Simulation summary

Ga4SnSb2Te (Fmm2), +1.6% biaxial strain in the (001) plane by r2SCAN+D3(BJ) → cell volume per atom 29 A^3/atom
Tl₂MnFCl₃ (Immm, No. 71) by CHGNet 0.3.0 (machine-learned potential) (remark: not the ground state) → cell volume per atom 27 A^3/atom
magnesium zirconium rhodium germanide (Mg₂ZrRh₄Ge) (P4/mmm, No. 123) by MACE-MPA-0 (machine-learned potential) → cell volume per atom 15 A^3/atom
Sr₂TeCl₂ (R3̄m, No. 166) by vdW-DF-cx → cell volume per atom 32 A^3/atom
Nb2TiTa5 (Imm2) by PBEsol → cell volume per atom 17 A^3/atom
MgZnO2 (R-3m) by MACE-MPA-0 (machine-learned potential) → cell volume per atom 10 A^3/atom
MnPt₇ intermetallic (I4/mmm, No. 139) by PBEsol → cell volume per atom 15 A^3/atom
C₈H₆O₄ (P1̄, No. 2) by rev-vdW-DF2 → cell volume per atom 9 A^3/atom [lab value: volume = 9.85 Å³/atom (298 K, diffraction)]
LiNiGa₆ intermetallic (P4/mmm, No. 123) by r2SCAN → cell volume per atom 17 A^3/atom
zirconium nickel silicide (ZrNi₂Si₂) (I4/mmm, No. 139) by r2SCAN → cell volume per atom 14 A^3/atom [lab value: volume = 13.61 Å³/atom (diffraction)]
titanium tin tantalum selenide (TiSnTaSe₆) (P3m1, No. 156) by r2SCAN+D3(BJ) → cell volume per atom 23 A^3/atom
C₄H₁₂Br₄FeAs (F4̄3m, No. 216) by PET-OMat-S+D3(BJ) (machine-learned potential) → cell volume per atom 15 A^3/atom
iridium fluoride (IrF₃) (R3̄c, No. 167) by PET-MAD-S 1.6 (machine-learned potential) → cell volume per atom 12 A^3/atom [lab value: volume = 12.13 Å³/atom (diffraction)]
iridium rhodium sulfide (Ir₂RhS₈) (P1̄, No. 2) by r2SCAN → cell volume per atom 17 A^3/atom
delafossite PdCoO₂ (R3̄m, No. 166), uniaxially strained by +1% along [0001] by PBEsol → cell volume per atom 10 A^3/atom
Mn₄RhPdNi₂ intermetallic (Cmmm, No. 65), at p = 10 GPa by PBEsol → cell volume per atom 11 A^3/atom
HfRuRhIn intermetallic (P4̄3m, No. 215) by PBEsol → cell volume per atom 16 A^3/atom
GeH₃Cl (Cmc2₁, No. 36) by r2SCAN+D3(BJ) → cell volume per atom 16 A^3/atom
titanium molybdenum lead carbide (TiMoPbC) (P6₃mc, No. 186) by PET-OMat-S (machine-learned potential) → cell volume per atom 16 A^3/atom
Nb₄Mo₂Co₇ intermetallic (R3m, No. 160), biaxially strained by +2.4% in the (0001) plane by MACE-MPA-0 (machine-learned potential) → cell volume per atom 14 A^3/atom
C₁₂H₈AgN₅O₃ (C2, No. 5), at p = 6 GPa by HSE06+D3 → cell volume per atom 9 A^3/atom [lab value: C12H8AgN5O3 (C2) at ambient pressure: volume = 11.46 Å³/atom (293 K, diffraction)]
NpCl3 (P63/m), +1.5% uniaxial strain along [0001] by AM05+U → cell volume per atom 26 A^3/atom [lab value: unstrained NpCl3 (P63/m): volume = 25.36 Å³/atom (diffraction)]
tin platinum sulfide (Sn₂PtS₆) (P3̄m1, No. 164) by r2SCAN+rVV10 → cell volume per atom 22 A^3/atom
nickel silicide (NiSi) (Pmmn, No. 59) by PBEsol → cell volume per atom 11 A^3/atom [lab value: NiSi (Pnma): volume = 12.10 Å³/atom (diffraction)]
TiTaCo₄Pt₂ intermetallic (Pmm2, No. 25) by PBEsol → cell volume per atom 13 A^3/atom
C₆F₄Cl₂ (P2₁/c, No. 14) by r2SCAN+D3(BJ)-ATM → cell volume per atom 15 A^3/atom
VMnFeGa intermetallic (F4̄3m, No. 216), uniaxially strained by +1.2% along [111] by r2SCAN (remark: doubtful) → cell volume per atom 13 A^3/atom
MnGeO3 (R32) by r2SCAN+rVV10 (remark: not the ground state) → cell volume per atom 10 A^3/atom [lab value: MnGeO3 (Pbca): volume = 12.20 Å³/atom (diffraction)]
Zn₂Hg₂SSe₃ (P4̄2₁m, No. 113) by LDA → cell volume per atom 24 A^3/atom
RuNi₂Pt₂Pd intermetallic (I4̄m2, No. 119) by PET-OMat-S (machine-learned potential) → cell volume per atom 14 A^3/atom
As4Te3 (R-3m), +1.6% biaxial strain in the (0001) plane by PBEsol → cell volume per atom 25 A^3/atom
magnesium tin zinc oxide (Mg₂SnZnO₄) (P2/m, No. 10) by HSE06 → cell volume per atom 11 A^3/atom